At the PET-OMat-S (machine-learned potential) level, Ti5Se4 (I4/m) shows a volume of 18.4 Å³/atom.
According to PBEsol, Bi6Sn3Ce2La (C2/m) has a volume of 27.9 Å³/atom.
According to SevenNet-l3i5 (machine-learned potential), InAgLaSr (F-43m) has a volume of 31.1 Å³/atom.
At the PET-OMat-S (machine-learned potential) level, ordered RhAl1.5In1.5 (Pmc21) shows a volume of 18.8 Å³/atom.
According to r2SCAN, SnGaPt4 (P4/mmm) has a volume of 17.9 Å³/atom.
At the PBEsol level, ZrSrSbAsO8 (Cm) shows a volume of 15.5 Å³/atom.
According to PBEsol, Ba3Hf2MnO9 (P-3m1) has a volume of 13.2 Å³/atom.
At the PBEsol level, Au3Ge (P63/mmc) shows a volume of 17.3 Å³/atom.
According to HSE06+D3, AsSBr (P21/m) has a volume of 26.2 Å³/atom.
At the PBEsol level, Cu3PtAg4 (C2/m) shows a volume of 14.6 Å³/atom.
At the HSE06 level, BiCuBaTe3 (P21/m) shows a volume of 33.9 Å³/atom.
According to r2SCAN, NiSnSb (R-3m) has a volume of 20.8 Å³/atom.
At the PET-OMat-S (machine-learned potential) level, D022 Pd3V (I4/mmm) (remark: not the ground state) shows a volume of 14.6 Å³/atom. When it is measured, the volume is 14.34 Å³/atom (diffraction).
According to SevenNet-l3i5 (machine-learned potential), Cs2K2CdP2 (R-3m) has a volume of 42.2 Å³/atom.
According to PET-OMAD-S (machine-learned potential), CuBaSi (P4/nmm) has a volume of 27.8 Å³/atom.
At the r2SCAN level, Cu2RhTi (I4/mmm) shows a volume of 13.0 Å³/atom.
At the BEEF-vdW level, Cd4OS3 (Pmn21) shows a volume of 24.0 Å³/atom.
According to PBEsol, VPd11 (Cmmm) has a volume of 14.3 Å³/atom.
According to PET-OMat-S (machine-learned potential), Ru2Fe6Ir (Immm) has a volume of 11.6 Å³/atom.
According to r2SCAN, Al6Zn2Sc3Hf (R3m) has a volume of 17.3 Å³/atom.
According to PET-MAD-S 1.6 (machine-learned potential), In2YN3 (Immm) has a volume of 13.3 Å³/atom.
According to WC, Mg2Zn2S3Se (Amm2) has a volume of 21.7 Å³/atom.
According to AM05, AgCuLi3O4 (Cm) has a volume of 10.4 Å³/atom.
According to LDA, Li2TeF6 (P312) has a volume of 11.2 Å³/atom.